crystal	space group	system	method	remark	result	lab value
Cu2PdSn	F-43m	-	GGA-PBE	-	enthalpy of formation -0.17 eV/atom	-
TiSiC2	P3m1	-1.2% biaxial strain in the (0001) plane	RPBE	-	calculated band gap 1.05 eV	-
L10 iron platinum	P4/mmm	under biaxial strain of +1% in the (001) plane	PET-OMat-S (machine-learned potential)	-	lowest optical-branch frequency at the BZ center (negative for an imaginary mode) 183.2 1/cm	-
InAsAl2N4	P-42m	-	DFT-LDA	-	electronic density of states near the Fermi level (within about 0.2 eV) 0.137 states/eV per atom	-
Au2AgGe	Amm2	-	GGA-PBEsol	-	electronic density of states near the Fermi level (within about 0.2 eV) 0.360 states/eV per atom	-
ScTiCu2	P4/mmm	-3.6% biaxial strain in the (001) plane	PBE+D2	-	calculated band gap 0.00 eV	-
low cristobalite (silicon dioxide)	-	-	GGA-PBEsol	-	lattice parameter a 5.046 Å; lattice parameter c 7.036 Å; mass per unit volume 2.227 g/cm³; mean nearest-neighbor separation 1.620 Å; shortest O nearest-neighbour distance 1.620 Å; longest center-to-vertex distance in the O coordination polyhedron 1.620 Å	a = 4.96, c = 6.94 Å (α-cristobalite), density = 2.3 g/cm³ (low cristobalite, 296 K)
ScAl3O6	R3	under biaxial strain of -0.5% in the (0001) plane	DFT-LDA	doubtful	harmonic average of the effective mass of holes over crystal directions 2.646 m_e	-
ScNbB4	Pmmm	-	MACE-MPA-0 (machine-learned potential)	-	enthalpy of formation -0.87 eV/atom	-
BiSe3	R3m	-	GGA-PBEsol	-	mass per unit volume 7.484 g/cm³; mean nearest-neighbor separation 2.915 Å; lattice parameter a 3.912 Å; lattice parameter c 22.40 Å; average Se-site bond length (6 nearest neighbors) 2.926 Å	-
potassium metaaluminate (KAlO2)	Fd-3m	-	HSE06@PBE	-	calculated band gap 4.61 eV	-
Mn3SSe2	C2/m	under biaxial strain of +4.5% in the (010) plane	MACE-MPA-0 (machine-learned potential)	-	average volume per atom 20.2 Å3/atom	-
PbNb2S6	-	nanosheet	GGA-PBEsol	doubtful	electronic density of states near the Fermi level (within about 0.2 eV) 0.284 states/eV per atom	-
Y3ScHg4	Im-3m	-	r2SCAN+SOC	doubtful: it includes the strain energy of another functional's geometry	enthalpy of formation -0.64 eV/atom	-
Ca2Bi2Se5	P-3m1	-	rev-vdW-DF2	-	calculated band gap 0.79 eV	-
copper gallium disulfide (CuGaS2)	P3m1	-	PET-OMAD-S (machine-learned potential)	without LO-TO splitting	highest phonon wavenumber at q = 0 (without LO–TO splitting) 381 1/cm	CuGaS2 (chalcopyrite, I-42d): highest zone-centre phonon = 372 cm⁻¹ (Raman spectroscopy)